rVV10 run on tetragonal ZnCdO2 [P4/mmm] finished: volume = 13 Å³/atom
DFT-r2SCAN run on rhombohedral HgCdSeTe [R3m], uniaxial [0001] strain of +1% finished: volume = 32 Å³/atom
GFN1-xTB (tight binding) run on trigonal CSi2 [P3m1] finished: volume = 14 Å³/atom
rigid-ion Morse (force field) run on hexagonal Gd2O3 [P-3m1] finished: volume = 15 Å³/atom; vs experimental value: Gd2O3 (Ia-3): volume 15.70 Å³/atom (diffraction)
rev-vdW-DF2 run on rhombohedral Ge2BiSbTe5 [R3m] finished: volume = 31 Å³/atom
GFN1-xTB (tight binding) run on In5P2As2Sb [Imm2], -1.5% biaxial strain in the (001) plane finished: volume = 28 Å³/atom
CHGNet 0.3.0 (machine-learned potential) run on hexagonal W2TaN3 [P-6m2] finished: volume = 11 Å³/atom
MACE-MPA-0 (machine-learned potential) run on Zr3Ti3CrN7 [Cm] finished: volume = 11 Å³/atom
PET-OMat-S+D3(BJ) (machine-learned potential) run on AlAsS2Se2 [P-4], -1% uniaxial strain along [110] finished: volume = 26 Å³/atom
MACE-MPA-0 (machine-learned potential) run on monoclinic TiHfY2O7 [Cm] finished: volume = 13 Å³/atom
AM05 run on hexagonal Y3CCl5 [P-62m] finished: volume = 23 Å³/atom
DFT-PBE run on rock salt LaSb [Fm-3m], (001) biaxial strain, ε = +0.5% finished: volume = 35 Å³/atom; vs experimental value: unstrained LaSb (Fm-3m): volume 33.93 Å³/atom (diffraction)
SevenNet-l3i5 (machine-learned potential) run on anatase HfO2 [I41/amd] finished: volume = 14 Å³/atom; vs experimental value: HfO2 (P21/c): volume 11.53 Å³/atom (diffraction)
PET-OMat-S (machine-learned potential) run on CsLaHf2Se6 [P-6m2] finished: volume = 28 Å³/atom
DFT-PBE run on HoMn9Cd2 [P63/mmc] finished: volume = 15 Å³/atom
BLYP run on Heusler LiAg2Sn [Fm-3m] finished: volume = 20 Å³/atom; vs experimental value: volume 17.90 Å³/atom (293 K, diffraction)